DFT results

1. zb-MnAs: DFT (PBE) D(E) averaged from about 0.2 eV below to about 0.2 eV above E_F 0.791 states/eV per atom, average electron speed at the Fermi level 5.004 10⁵ m/s, spin polarization near the Fermi level -2.86 %, maximum spin magnetic moment on a single atom 3.213 Bohr magnetons; vs observed: MnAs (P63/mmc): ordered moment 3.3 μB (for Mn, at 4 K, by neutron diffraction)
2. GeBiSbTe₄ (#160), (0001) in-plane biaxial strain of +1%: rev-vdW-DF2 strain energy 1.283 meV atom⁻¹, average in-plane normal stress (+ tensile, − compressive) 0.657 GPa
3. CsFeZn₃F₉ (#188): r2SCAN meta-GGA magnetic moment 0.3 μ_B/atom
4. MnNiF₄ (#65), under biaxial strain of +2.25% in the (100) plane, other dimensions fixed: DFT (PBEsol) maximum spin magnetic moment on a single atom 4.439 Bohr magnetons, strain energy 8.919 meV atom⁻¹, average in-plane normal stress (+ tensile, − compressive) 5.881 GPa
5. IrAg₃ (#25): r2SCAN meta-GGA magnetic moment 0.2 μ_B/atom
6. PtCo₂Ni (#123), using the FeCo₂Ni cell parameters: DFT (PBE) mean NN distance 2.493 angstrom, average distance from the Pt site to its 12 nearest neighbors 2.503 angstrom
7. Ti₂AgCu (#99): PET-OMat-S (machine-learned potential) (remark: without LO-TO splitting) highest Γ-point phonon frequency 294 cm⁻¹
8. Cu3Au-type Pt₃Pb: optB88-vdW D(E) averaged from about 0.2 eV below to about 0.2 eV above E_F 0.290 states/eV per atom, average electron speed at the Fermi level 2.912 10⁵ m/s, G_VRH 45.65 GPa, VRH Young's modulus 126.1 GPa, second-order elastic constant C11 215.3 GPa, second-order elastic constant C12 156.3 GPa
9. ZrSi₂O₆ (#21): PBE0@PBE calculated min. direct gap 7.769 eV
10. ordered Ga₀.₁₂₅Al₀.₈₇₅N (#156), 3 GPa: PBE0@PBE calculated bandgap 5.5 eV
11. rock-salt HfN, (001) in-plane biaxial strain of +2.4%: PET-OMat-S (machine-learned potential) lowest zone-centre optic mode frequency (negative when imaginary) 417.2 cm⁻¹
12. wurtzite ZnS (#186): DFT (PBEsol) bulk elastic modulus 72 GPa; vs observed: bulk modulus 76 GPa (single crystal)